{"formula": "tetragonal sodium metatantalate", "xc": "MACE-MPA-0+D3(BJ) (machine-learned potential)", "formation energy [eV/atom]": -2.86, "observed": "NaTaO3 (orthorhombic perovskite, Pnma): formation enthalpy = -1378 kJ/mol (powder, 298 K, oxide melt solution calorimetry with thermochemical cycle)"}
{"formula": "Ni2AlIn5", "sg": "P2/m", "xc": "PET-OMat-S (machine-learned potential)", "formation energy [eV/atom]": 0.09}